DFT results

1. In2SbAs [#187], at p = 4 GPa: r2SCAN cell parameter a 4.013 Å, c lattice constant 21.05 Å, ρ_calc 7.233 g/cm^3, average distance from each atom to its closest neighbor 2.869 Å, shortest center-to-vertex distance in the As coordination polyhedron 2.789 Å, longest As bond length in the first coordination shell 2.872 Å
2. HfOBr2 [#160], at p = 0.5 GPa: HSE06+D3 cell parameter a 3.575 Å, c lattice constant 22.01 Å, ρ_calc 7.245 g/cm^3, average distance from each atom to its closest neighbor 2.476 Å, ⟨dNN⟩ (Br site, 6-fold coordination) 2.889 Å
3. BaSi7P10 [#1], biaxial ε∥ = +1.6%, (001) plane: HSE06 cell parameter a 6.293 Å, b 8.255 Å, c lattice constant 8.127 Å, ρ_calc 2.834 g/cm^3, average distance from each atom to its closest neighbor 2.297 Å, shortest center-to-vertex distance in the P coordination polyhedron 2.191 Å; vs experimental value: BaSi7P10 (P1): a = 6.154, b = 8.042, c = 8.14 Å (single crystal, single-crystal X-ray diffraction, on the paper's own axes)
4. C12H24N2Te2 [P-1]: r2SCAN+D3(BJ) cell parameter a 4.790 Å, b 6.304 Å, c lattice constant 13.80 Å, ρ_calc 1.897 g/cm^3, average distance from each atom to its closest neighbor 1.146 Å